DFT results

Bi2HgCaBa(110) slab in #36, d_slab = 9.4 Å / HISS+SOC / calculated lowest direct bandgap: 0.788 eV
MgCd2Zn2S5 in Imm2, (100) surface, 7.9 Å film / DFT-HSE06 / calculated lowest direct bandgap: 3.025 eV
Al4GaN2P3(100) slab in #119, d_slab = 7.2 Å / DFT-PBEsol / calculated lowest direct bandgap: 0.413 eV
MgO(10-10) slab in #186, d_slab = 11.3 Å / DFT-HSE06 / calculated lowest direct bandgap: 3.493 eV [observed: bulk MgO (Fm-3m): band gap = 7.8 eV (direct)]
GaAuSe2(010) slab in #33, d_slab = 8.5 Å / TASK / calculated lowest direct bandgap: 2.601 eV
Ge6TeSe5 in Cm, (010) surface, 11.9 Å film / DFT-r2SCAN / calculated lowest direct bandgap: 1.157 eV
CuNaC2 in #123 / r2SCAN+rVV10 / calculated lowest direct bandgap: 1.267 eV
AlInSrTe4(100) slab in #125, d_slab = 8.2 Å / DFT-HSE06 / calculated lowest direct bandgap: 2.315 eV
MgGeN2 in P21/c / DFT-HSE06 / calculated lowest direct bandgap: 3.895 eV [observed: MgGeN2 (Pna21): band gap = 4.28 eV (film, optical transmittance)]
CaAg2S2 in P-3m1, (11-20) surface, 4.1 Å film / LDA+SOC / calculated lowest direct bandgap: 1.172 eV
LuHOSe(100) slab in #11, d_slab = 15.2 Å / DFT-HSE06 / calculated lowest direct bandgap: 3.650 eV
CdBr2 in #166, nanosheet, thickness 1 layer / HSE12s / calculated lowest direct bandgap: 4.671 eV
Si2Se in Cmcm, sheet, 3 layers / DFT-r2SCAN (remark: doubtful: the gap is so narrow that the bands may be crossed or inverted) / calculated lowest direct bandgap: 0.116 eV
BaO6Br2(110) slab in #15, d_slab = 12.3 Å / HSEsol / calculated lowest direct bandgap: 5.818 eV
Ag5Te2Se in C2/c, (110) surface, 8.7 Å film / DFT-r2SCAN (remark: doubtful: the gap is so narrow that the bands may be crossed or inverted) / calculated lowest direct bandgap: 0.076 eV
SnBaS3(010) slab in #62, d_slab = 3.9 Å / DFT-r2SCAN / calculated lowest direct bandgap: 3.098 eV
marcasite-type OsTe2 / DFT (LDA) / calculated lowest direct bandgap: 0.980 eV
Rb2CaZn2S4 in C2/m, (010) surface, 5.9 Å film / DFT-PBEsol / calculated lowest direct bandgap: 0.865 eV
CsBiSTe in R3m, (11-20) surface, 6.5 Å film / sX-LDA / calculated lowest direct bandgap: 1.547 eV
Al3BN2P2(11-20) slab in #156, d_slab = 8.2 Å / HSE12s / calculated lowest direct bandgap: 1.943 eV
PbSbO2I, (110) film, about 11 Å thick (on the ordered crystal's own axes), with Br for the outermost I / DFT-HSE06 / calculated lowest direct bandgap: 3.338 eV
BeSrAsH in #156 / MS-B86bl / calculated lowest direct bandgap: 2.617 eV
InBr2 in Pnna / DFT-HSE06 / calculated lowest direct bandgap: 3.497 eV
Li2O(110) slab in #225, d_slab = 14.6 Å / DFT-HSE06 / calculated lowest direct bandgap: 4.784 eV
SrGeF6(11-20) slab in #166, d_slab = 10.7 Å / DFT-PBEsol / calculated lowest direct bandgap: 5.555 eV
In2PSb(100) slab in #46, d_slab = 10.9 Å / DFT-HSE06 / calculated lowest direct bandgap: 1.158 eV
Cd2Zn3S2Se3 in R3m, (11-20) surface, 8.0 Å film / DFT-HSE06 / calculated lowest direct bandgap: 2.705 eV
Zn2MgO3 in #9 / HISS / calculated lowest direct bandgap: 4.160 eV [observed: Zn2MgO3 (alloy, P63mc): band gap = 3.99 eV (film, optical transmission)]
Ag3BrI2 in #44 / DFT-r2SCAN / calculated lowest direct bandgap: 1.687 eV
SnHfGe2O8(100) slab in #65, d_slab = 9.7 Å / HISS+SOC / calculated lowest direct bandgap: 3.267 eV
SnZrHf2S8 in #6 / HSE06+D3(BJ) / calculated lowest direct bandgap: 2.000 eV
LaTlSeTe in R3m / HSE12s+SOC / calculated lowest direct bandgap: 2.255 eV / hole effective mass (harmonic mean over directions): 0.261 m_e